First-principles data

We ran Stillinger-Weber (force field) on CdHgS2 (P-4m2) and found that its shear modulus (Hill average) is 32.34 GPa, its Young's modulus (Hill average) is 83.16 GPa, its elastic constant C11 is 110.7 GPa, its elastic constant C12 is 34.89 GPa, its elastic constant C13 is 47.77 GPa and its elastic constant C33 is 99.91 GPa. When ScB$_2$As$_3$ (Cmc2$_1$) (at 16 GPa) is calculated with LAK, the density of states within about 0.4 eV of the Fermi level is 0.215 states/eV per atom. We ran DFT-PBEsol on SnTiBa$_2$O$_6$ (Fm$\bar{3}$m) and found that its volume is 13 Å³ per atom. When Zn$_2$Mg$_2$TeSe$_3$ (Fmm2) is calculated with SevenNet-0 (machine-learned potential), the volume is 27 Å³ per atom. We ran DFT-PBE on ordered ZnSe$_{0.4}$Te$_{0.6}$ (I$\bar{4}$m2) (remark: doubtful: it includes the strain energy of another functional's geometry) and found that its formation energy is -0.5 eV per atom. We ran PET-OMAD-S (machine-learned potential) on gamma-trisilicon tetranitride (Fd$\bar{3}$m) and found that its energy relative to the P63/m structure is 73.49 meV/atom. We ran PBE+D3(BJ) on VInP2I2 (P-6m2) and found that its density of states within about 0.2 eV of the Fermi level is 0.456 states/eV per atom. We ran MACE-MPA-0 (machine-learned potential) on Ti$_2$HfSr$_3$O$_9$ (P4/mmm) (sheared by +4.5% between the [100] and [001] axes) (remark: doubtful: the cells may differ in a second way, such as a distortion that only some of them made, so their differences needn't come from the stated change) and found that its energy relative to the unstrained cell is 6.349 meV/atom. We ran DFT (r2SCAN) on Co$_8$Nb$_3$Ti (P$\bar{4}$m2) and found that its density of states within about 0.4 eV of the Fermi level is 1.366 states/eV per atom. When ordered CdSe$_{0.5}$Te$_{0.5}$ (P$\bar{4}$m2) ((001) plane strained biaxially by +3%, remaining dimensions unchanged) is calculated with HSE06@PBE, the calculated band gap is 1.1 eV. When Al$_3$In$_3$P$_2$As$_4$ (Cm) is calculated with DFT-PBEsol, the electron effective mass is 0.07 electron masses. We ran DFT (LDA) on SnMg$_2$SiN$_4$ (I$\bar{4}$) (ε_[001] = -0.8%, uniaxial) and found that its calculated smallest direct gap is 2.327 eV. We ran revPBE on Ru2PtNi (P4/mmm) and found that its calculated band gap is 0.0 eV. When NiPtSi$_2$ (Pmn2$_1$) (ε_[010] = +1.5%, uniaxial) is calculated with DFT-PBEsol, the lattice constant a is 3.473 Å, the lattice constant b is 5.420 Å, the lattice constant c is 5.741 Å, the density is 9.525 g/cm³, the mean distance to the nearest neighbour is 2.346 Å and the shortest distance from Ni to its first shell of neighbours is 2.344 Å. When NbTaC (P$\bar{3}$m1) ((11$\bar{2}$0) in-plane biaxial strain of -0.75%) is calculated with DFT-PBE, the volume is 14 Å³ per atom. We ran HSE06@PBE on Mg$_3$F$_2$Br$_4$ (I4/mmm) and found that its calculated smallest direct gap is 4.533 eV. We ran PET-OMAD-S (machine-learned potential) on NbTi$_2$N$_2$ (R3m) and found that its volume is 11 Å³ per atom. We ran DFT-PBEsol on Ag$_3$Ca$_3$PAs$_2$ (P$\bar{6}$) ((0001) in-plane biaxial strain of +2.4%) and found that its calculated band gap is 0.0 eV. We ran DFT (LDA) on Sn$_3$BaO$_4$ (Cm) and found that its hole mass (harmonic mean over directions) is 1.113 m_e. We ran DFT-PBEsol on TiHfPb$_2$O$_6$ (P4/mmm) (remark: doubtful) and found that its formation energy is -2.4 eV per atom. When Al2CS (R3m) (+1% uniaxial strain along [1-100], other dimensions held) is calculated with DFT-PBE (remark: without LO-TO splitting), the highest zone-center phonon is 716 cm⁻¹. We ran SevenNet-0 (machine-learned potential) on SnSi3O8 (C2) (remark: without LO-TO splitting) and found that its highest zone-center phonon is 1144 cm⁻¹. We ran DFT-PBEsol on CrNaSe$_2$ (R$\bar{3}$m) (ε_[1$\bar{1}$00] = +0.75%, uniaxial) and found that its volume is 20 Å³ per atom. When unstrained CrNaSe2 (R-3m) is measured, the volume is 20.50 Å³/atom (300 K, diffraction). When KCrAs2S7 (C2) (+2.4% biaxial strain in the (001) plane, other dimensions held) is calculated with DFT-PBEsol, the magnetic moment is 0.3 μB per atom.